PBE predicts that La2NiSnO6 [P21/c, no. 14] (ferromagnetic (001) sheets with alternating magnetization) has a lattice constant a of 5.654 Å, a lattice constant b of 5.821 Å, a lattice constant c of 9.804 Å, a density of 6.901 g/cm³ and a mean distance to the nearest neighbour of 2.157 Å.
LDA predicts that Ge2PbC3 [P3m1, no. 156] (-2.25% uniaxial deformation along [0001]) has a density of states within about 0.2 eV of the Fermi level of 0.123 states/eV per atom, an energy relative to the unstrained cell of 7.454 meV/atom and a uniaxial stress, positive in tension of -8.161 GPa.
optB88-vdW gives cubic perovskite barium ruthenate [Pm-3m, no. 221] a magnetic moment of 0.26 μB/atom. Experimentally, it has a saturation moment per atom of 0.16 μB (3C cubic perovskite).
r2SCAN+rVV10 predicts that BaAl2HfO6 [R32, no. 155] has a formation energy of -3.21 eV/atom.
PET-OMAD-S (machine-learned potential) predicts that PtPdSi2 [Pmn21, no. 31] has a volume of 14.7 Å³/atom.
PBE gives B27 iron monoboride (biaxial ε∥ = +2%, (001) plane) a volume of 8.2 Å³/atom. Experiment gives unstrained FeB (Pnma) a volume of 8.23 Å³/atom (300 K, diffraction).
LDA gives Sc2InN3 [P-3m1] (-2% biaxial strain in the (10-10) plane) a calculated smallest direct gap of 1.264 eV.
SevenNet-0 (machine-learned potential) predicts that HfZrVO6 [P3m1] (remark: without LO-TO splitting) has a highest zone-center phonon of 595 cm-1.
PBE gives GaAlN2 [P3m1] a calculated band gap of 2.79 eV.
WC gives TaMnCoAl [F-43m, no. 216] (remark: doubtful: the gap is so narrow that the bands may be crossed or inverted) a calculated smallest direct gap of 0.107 eV.
PBEsol gives Al2GaBNSb3 [Amm2, no. 38] a formation energy of 0.02 eV/atom.
PET-OMAD-S (machine-learned potential) predicts that D022 niobium trialuminide (at 1.5 GPa) has a volume of 15.5 Å³/atom.
HSE03 predicts that wurtzite SiGe [P63mc] has a calculated band gap of 0.85 eV. Experimentally, Si0.5Ge0.5 (alloy, amorphous) has an optical gap of 1.43 eV (film, hydrogenated a-Si,Ge:H, about 50 at.% Ge, magnetron sputtered, Tauc plot).
PBE+D3 gives MgZnPF [P-6m2] a formation energy of -1.36 eV/atom.
PBE gives Ni3PdGe4 [Pm, no. 6] (remark: doubtful: it includes the strain energy of another functional's geometry) a formation energy of -0.32 eV/atom.
PBEsol gives a sheet of GeSe (+0.75% uniaxial strain along a shortest lattice vector) a lattice constant a of 3.971 Å, a lattice constant b of 4.044 Å, a mean distance to the nearest neighbour of 2.502 Å, a height between the outermost atoms of 2.650 Å, a shortest distance from Se to its first shell of neighbours of 2.502 Å and a longest distance from Se to its first shell of neighbours of 2.678 Å.